Computed values

orthorhombic Ag₂S (space group Cmcm, orthorhombic) by DFT-PBE => calculated band-gap energy 1.04 eV; vs expt.: Ag2S (low-temperature monoclinic, P21/c): band gap = 1.0 eV (298 K)
M'-LuTaO₄ (space group P2/c, monoclinic), +1.5% uniaxial strain parallel to [010] by PBE0@PBE => calculated band-gap energy 6.83 eV
trigonal In₂GaAlN₄ (space group P3m1, trigonal) by DFT-PBEsol => calculated band-gap energy 0.19 eV
Ca3PbF8 (space group P4/mmm) by DFT-r2SCAN => calculated band-gap energy 5.02 eV
orthorhombic KLaHf₂O₆ (space group Amm2, orthorhombic) by DFT (LDA) => calculated band-gap energy 3.43 eV
tetragonal WReO₆ (space group P4/mmm, tetragonal), under 12 GPa by LAK => calculated band-gap energy 0.00 eV
trigonal Al₄Se₃S (space group P3m1, trigonal) by GW (G0W0 from PBE) => calculated band-gap energy 2.11 eV
rhombohedral GaAlPSb (space group R3m, rhombohedral) by DFT-r2SCAN => calculated band-gap energy 0.00 eV
tetragonal HfZrO₄ (space group P-4m2, tetragonal), +0.8% uniaxial strain parallel to [001] by HSE06@PBE => calculated band-gap energy 6.33 eV
AuCuSn8 (space group C222), +3% shear strain between [100] and [001] by PBEsol+SOC => calculated band-gap energy 0.00 eV
monoclinic MgSnO₂ (space group Pm, monoclinic) by DFT-HSE06 => calculated band-gap energy 2.83 eV
rhombohedral Ba₂N (space group R-3m, rhombohedral), under 0.5 GPa by revPBE => calculated band-gap energy 0.00 eV; vs expt.: Ba2N (R-3m) at ambient pressure: band gap = 0 eV (metallic, no gap)
trigonal GaAlN₂ (space group P3m1, trigonal), biaxially strained by +3.6% in the (0001) plane by HSE06@PBE => calculated band-gap energy 3.18 eV
trigonal InAlSb₂ (space group P3m1, trigonal), ε_biax = +1% in the (0001) plane, all other strains zero by DFT-PBEsol => calculated band-gap energy 0.32 eV
tetragonal RbLaTa₂O₇ (space group P4/mmm, tetragonal) by HSE06@PBE => calculated band-gap energy 4.11 eV; vs expt.: optical gap = 3.88 eV (roughly, at an unstated temperature, from a Tauc plot, on a powder)
trigonal SiC (space group P3m1, trigonal), biaxially strained by +1.2% in the (10-10) plane by DFT-PBEsol => calculated band-gap energy 1.47 eV; vs expt.: unstrained SiC (4H, P63mc): band gap = 3.26 eV (below 5 K)